DFT results

crystal & space group & system & observed & method & remark & result \\
\hline
TiNiPt2Ga2 & Amm2 & - & - & DFT-r2SCAN & - & formation energy -0.60 eV/atom \\
AuRhO2 & R-3m & - & - & DFT-PBEsol & - & volume 12.4 Å³/atom \\
PdB & Pnma & - & - & DFT-r2SCAN & doubtful: it relaxed to a cell whose proportions differ from the given one's by over 8% & formation energy -0.01 eV/atom \\
ZrNiCuAl & P-3m1 & - & - & PET-OMat-S (machine-learned potential) & - & shear modulus (Hill average) 61.90 GPa; Young's modulus (Hill average) 160.7 GPa; elastic constant C11 220.8 GPa; elastic constant C12 93.68 GPa; elastic constant C13 85.69 GPa; elastic constant C33 222.1 GPa \\
BaSrFe2Co2P4 & C222 & SL with (m, n) = (2, 2) & - & DFT-HSE06 & - & theoretical band gap 0.00 eV \\
ReWTe4 & P-6m2 & SL with (m, n) = (1, 1) & - & r2SCAN+rVV10 & - & net magnetic moment 0.16 μB/atom \\
RuWCo2 & Pmm2 & 1 + 1 superlattice & - & MS-PBEl & doubtful: it includes the strain energy of another functional's geometry & formation energy 0.03 eV/atom \\
LiCu2Pd2In & P-4m2 & SL with (m, n) = (2, 2) & - & PET-MAD-S 1.6 (machine-learned potential) & - & volume 15.5 Å³/atom \\
rock-salt ScN & - & - & formation enthalpy = -75 kcal/mol (298 K) & DFT-PBEsol & - & formation energy -2.09 eV/atom \\
Hf2NiCu3Al2 & P3m1 & - & - & DFT-PBEsol & - & formation energy -0.43 eV/atom \\
SrCaGe2O6 & Pmma & SL with (m, n) = (2, 2) & - & DFT-HSE06 & - & mean electron effective mass 0.22 m_e \\
Ag3Al & Pmmn & - & - & DFT-PBEsol & - & volume 16.2 Å³/atom \\
TaTiW2 & P4/mmm & SL with (m, n) = (1, 1) & - & PET-MAD-S 1.6 (machine-learned potential) & - & bulk modulus 199 GPa \\
NiPtGe4 & P2/m & SL with (m, n) = (1, 1) & - & SevenNet-0 (machine-learned potential) & - & volume 17.1 Å³/atom \\
MgAgHf2Zr2Pd2 & P4mm & SL with (m, n) = (1, 1) & - & MS-PBEl & - & density of states within about 0.4 eV of the Fermi level 0.529 states/eV per atom \\
CoSe & - & freestanding sheet, bilayer, 180° twist, Se on top of Co & - & r2SCAN+rVV10 & - & work function 4.55 eV \\
Sr2AgHgBi2 & P3m1 & SL with (m, n) = (1, 1) & - & DFT-HSE06 & - & volume 31.6 Å³/atom \\
ZrMnCoSn & F-43m & - & - & RPA@PBEsol & doubtful: it includes the strain energy of another functional's geometry & formation energy -0.26 eV/atom \\
Ta3Nb3GaPt & R-3 & SL with (m, n) = (2, 2) & - & DFT-PBEsol & - & density of states within about 0.4 eV of the Fermi level 1.096 states/eV per atom \\
Ag4SiGeS2Te4 & Cm & 2 + 2 superlattice & - & PET-OMat-S (machine-learned potential) & - & formation energy -0.13 eV/atom \\
Ba2PtCuBiSb & P3m1 & SL with (m, n) = (2, 2) & - & DFT-PBEsol & - & volume 29.4 Å³/atom \\
Zr8MnNi & C2/m & SL with (m, n) = (1, 1) & - & DFT (LDA) & doubtful: it includes the strain energy of another functional's geometry & formation energy -0.03 eV/atom \\
Rh4Co2Al3Pt3 & Cmmm & SL with (m, n) = (1, 1) & - & DFT-PBEsol & - & volume 13.4 Å³/atom \\
TaMo2 & Fd-3m & - & - & MS-B86bl & doubtful: it includes the strain energy of another functional's geometry & formation energy 0.07 eV/atom \\
LaPtGe2 & Cmcm & - & - & DFT-r2SCAN & - & volume 21.2 Å³/atom \\
CsNiS2 & R-3m & - & - & WC & - & density of states within about 0.4 eV of the Fermi level 0.665 states/eV per atom; spin polarisation near the Fermi level 42.85 %; largest spin moment on one atom 0.575 μB \\
MgAlY6C2 & P4/mmm & SL with (m, n) = (1, 1) & - & DFT-PBEsol & - & elastic Debye temperature 401.9 K \\
scheelite-type CaMoO4 & I4_1/a & - & band gap = 4.5 eV (tetragonal scheelite, single crystal, optical absorption) & HSEsol & - & theoretical band gap 4.81 eV \\
TaNbGaC & Pc & SL with (m, n) = (2, 2) & - & PET-MAD-S 1.6 (machine-learned potential) & - & volume 14.3 Å³/atom \\
TaCoNiAl & R-3m & 2 + 2 superlattice & - & PET-OMat-S (machine-learned potential) & - & volume 13.2 Å³/atom \\
NdCd & Pm-3m & - & - & HISS & - & theoretical band gap 0.00 eV \\
NbMoIr2Co4 & Pm & SL with (m, n) = (1, 1) & - & SevenNet-0 (machine-learned potential) & - & formation energy -0.22 eV/atom \\